[r2SCAN] monoclinic Ag2ZnSiSSe3 (space group Cm, #8), (100) in-plane biaxial strain of -1.6%: volume per atom = 22.8 Å³ per atom
[PET-OMat-S (machine-learned potential)] tetragonal YRuIrGa2 (space group I-4m2, #119): volume per atom = 18.2 Å³ per atom
[r2SCAN] rhombohedral In5P3As2 (space group R3m, #160): volume per atom = 26.8 Å³ per atom
[AM05] γ-tellurium dioxide (space group P2_12_12_1, #19), -2.4% uniaxial deformation along [100]: volume per atom = 15.5 Å³ per atom [observed: unstrained TeO2 (P212121): volume 15.23 Å³/atom (diffraction)]
[HISS] triclinic WMo2 (space group P-1, #2): volume per atom = 15.5 Å³ per atom
[PBEsol] tetragonal AgZn2GaTe4 (space group I-42m, #121): volume per atom = 28.8 Å³ per atom
[r2SCAN] Na3AgCl3Br (space group Pm-3m): volume per atom = 22.8 Å³ per atom
[rSCAN] hexagonal BaCuP (space group P-6m2, #187): volume per atom = 23.2 Å³ per atom